DFT results

When YI3 (R-3) is measured, the volume is 42.23 Å³/atom (293 K, diffraction).
Q: What does MACE-MPA-0+D3(BJ) (machine-learned potential) give for YI3 [C2/m]?
A: The cell volume per atom is 42 Å³ per atom.

In experiments on unstrained PbGeO3 (R-3), the volume is 17.08 Å³/atom (293 K, diffraction).
Task: estimate the PBEsol result for cubic perovskite lead metagermanate (uniaxial [001] strain of -2%).
Answer: cell volume per atom 11 Å³ per atom

Q: What does PBE give for W8Ti2ZrHf [P3m1]?
A: The cell volume per atom is 18 Å³ per atom.

Task: estimate the PBE result for BaHfH6 [R-3m] (at 1.5 GPa).
Answer: cell volume per atom 9 Å³ per atom

Task: estimate the PBEsol result for NbMoN2 [P-6m2].
Answer: cell volume per atom 10 Å³ per atom

Task: estimate the r2SCAN result for Zr2SrBaO6 [Amm2] (uniaxial [001] strain of +1.2%).
Answer: cell volume per atom 15 Å³ per atom

Measurements on unstrained Fe (Im-3m) find a volume of 11.76 Å³/atom (298 K, diffraction).
Task: estimate the PBE result for Fe [Fm-3m] (-0.8% biaxial strain in the (001) plane) (remark: doubtful).
Answer: cell volume per atom 10 Å³ per atom

Task: estimate the SevenNet-0+D3(BJ) (machine-learned potential) result for SnHf2Mg4SiN8 [P1].
Answer: cell volume per atom 13 Å³ per atom

Experimentally, unstrained AuCsCl3 (I4/mmm) has a volume of 30.49 Å³/atom (diffraction).
Q: What does MACE-MPA-0+D3(BJ) (machine-learned potential) give for tetragonal AuCsCl3 perovskite [I4/mmm] (uniaxial [001] strain of +1.6%)?
A: The cell volume per atom is 31 Å³ per atom.

Q: What does MACE-MPA-0 (machine-learned potential) give for NbZrSrKO6 [P42/mmc]?
A: The cell volume per atom is 14 Å³ per atom.

Task: estimate the r2SCAN result for potassium phosphide [P63/mmc].
Answer: cell volume per atom 35 Å³ per atom

Task: estimate the PET-OMAD-S (machine-learned potential) result for magnesium tin nitride [R3m] (at a pressure of 7.5 GPa).
Answer: cell volume per atom 13 Å³ per atom

Task: estimate the r2SCAN result for NaAuTe4 [P2/c].
Answer: cell volume per atom 33 Å³ per atom

Task: estimate the revPBE result for CrY2CaO6 [R-3].
Answer: cell volume per atom 13 Å³ per atom

Task: estimate the PBE+D3(BJ) result for YLuCl6 [C2] (+0.5% uniaxial strain along [100]).
Answer: cell volume per atom 30 Å³ per atom

Q: What does PBE give for Ag3Pt [P2/m]?
A: The cell volume per atom is 17 Å³ per atom.